compound	space group	system	functional	result	lab value
SnNCl	Pmmn, #59	-	rev-vdW-DF2	ρ 4.73 g/cc; energy relative to competing phases 269 meV per atom	-
Ir₂CaSi₂	I4/mmm, #139	-	anisotropic Eliashberg theory in r²SCAN	T_c (anisotropic Eliashberg, r2SCAN) 0.0 K	-
α-BiB₃O₆	C2, #5	-	HSE06	computed energy gap 5.29 eV	band gap 4.55 eV (single crystal)
TlTi₂C	P6₃/mmc, #194	wavelength: 633, thickness: 10	r²SCAN, for the best-conducting or the mean polarisation	lowest plasmon energy (best-conducting or mean polarization) 12.17 eV	-